Computed values

Within PET-OMAD-S (machine-learned potential), ScGa2AlN4 (P3m1) is found to have an average volume per atom of 12 Å³ per atom.

Within MACE-MPA-0 (machine-learned potential), ordered Sn0.3Ge0.3Si0.4 (Imm2, No. 44) (+1.5% isotropic strain within the (001) plane) is found to have an average volume per atom of 26 Å³ per atom.

C1 Si1 Ti2 (R-3m, No. 166) (+1.6% isotropic strain within the (0001) plane) was studied in SevenNet-l3i5 (machine-learned potential), where its average volume per atom equals 13 Å³ per atom.

CaFe2PbO6 (P4/mmm) was studied in PET-OMat-S (machine-learned potential) (remark: without LO-TO splitting), where its highest Γ-point phonon frequency equals 543 cm-1.

Al1 Cu1 F4 (Cmmm, No. 65) (pressurized to 2 GPa) was studied in HSE06, where its calculated direct gap Eg,dir equals 2.958 eV.

Within GW (G0W0@PBE), ordered Sc0.5In0.5N (P3m1, No. 156) is found to have a calculated band gap of 2.2 eV.

Cs2AgYF6 (Fm-3m) was studied in LDA (remark: doubtful), where its hole effective mass (harmonic mean over directions) equals 2.162 mₑ.

Pt1 Ru2 (P-62m, No. 189) was studied in PBE, where its electronic density of states near the Fermi level (within about 0.2 eV) equals 1.203 states/eV per atom.

Within SevenNet-0 (machine-learned potential), Co1 Cu1 Ti2 (P4/mmm, No. 123) (-2% isotropic strain within the (100) plane) is found to have a strain energy of 0.382 meV per atom and an avg. in-plane stress (+ = tension) of -0.083 GPa.

Within PBE+D3(BJ), ordered Nb0.5Ta0.5S2 (P2/m, No. 10) (pressurized to 1 GPa) is found to have an electronic density of states near the Fermi level (within about 0.2 eV) of 0.494 states/eV per atom.

Within PBEsol, a freestanding sheet of S1 Se1 Sn1 (remark: doubtful) is found to have a conduction band minimum below the vacuum level of 5.2 eV.

Within rVV10, ordered Ge0.125Si0.875C (P3m1, No. 156) (uniaxially strained by +1% along [0001]) is found to have a hole effective mass (harmonic mean over directions) of 0.603 mₑ, a strain energy of 1.670 meV per atom and a uniaxial stress (+ tensile, − compressive) of 4.914 GPa.

Within MACE-MPA-0+D3(BJ) (machine-learned potential), As1 Cl1 Mg2 (P3m1, No. 156) is found to have a lowest q = 0 optical phonon frequency ν_opt (minus sign if imaginary) of 82.61 cm-1.

Sr2HfTiO6 (Pmm2) (+1.5% uniaxial strain along [100]) was studied in MACE-MPA-0 (machine-learned potential), where its strain energy equals 2.368 meV per atom and its uniaxial stress (+ tensile, − compressive) equals 3.723 GPa.

Within GFN1-xTB (tight binding), ordered ZrS0.5Se1.5 (P-3m1, No. 164) (ordering with P-3m1 symmetry, 25% of pairs unlike) (remark: doubtful: it relaxed to a cell whose proportions differ from the given one's by over 8%) is found to have a calculated band gap of 0.1 eV.

TiSiO4 (C2) (+1% biaxial strain in the (010) plane) was studied in PBEsol, where its lattice parameter along the a axis equals 14.46 Å, its unit cell dimension b equals 5.127 Å, its lattice parameter c equals 9.409 Å, its calculated density equals 2.538 g/cc, its ⟨dNN⟩ equals 1.692 Å and its shortest Ti–neighbor distance in the first coordination shell equals 1.793 Å.

InBi (Immm) was studied in PBEsol, where its average volume per atom equals 29 Å³ per atom. Measurements on InBi (P4/nmm) find a volume of 29.88 Å³/atom (diffraction).

A freestanding sheet of Bi1 I6 Sb1 (ε_biax = -0.8% in plane) was studied in HSE06, where its calculated direct gap Eg,dir equals 3.106 eV.

Within PBEsol, Fe2 O4 Zn1 (I4_1/amd, No. 141) (using the CdFe2O4 cell parameters) is found to have a magnetic moment per atom of 0.0 μ_B/atom.

Within LDA, CO2 (Fm-3m) is found to have an electronic density of states near the Fermi level (within about 0.2 eV) of 0.581 states/eV per atom, a ⟨vF⟩ of 4.274 10⁵ m/s and a ΔE relative to P41212 of 3180 meV per atom.

Within PBE, Hf1 N3 Ru2 (P-3m1, No. 164) is found to have a calculated band gap of 0.0 eV.

C1 Ga2 Ni2 Y1 (I4/mmm, No. 139) was studied in vdW-DF-C09 (remark: doubtful: it includes the strain energy of another functional's geometry), where its E_f equals -0.2 eV/atom.

Within r2SCAN, ScPb2TaO6 (Pmm2) (remark: doubtful: it includes the strain energy of another functional's geometry) is found to have an E_f of -2.6 eV/atom.

Bi1 La1 (Fm-3m, No. 225) was studied in PBEsol, where its average volume per atom equals 35 Å³ per atom.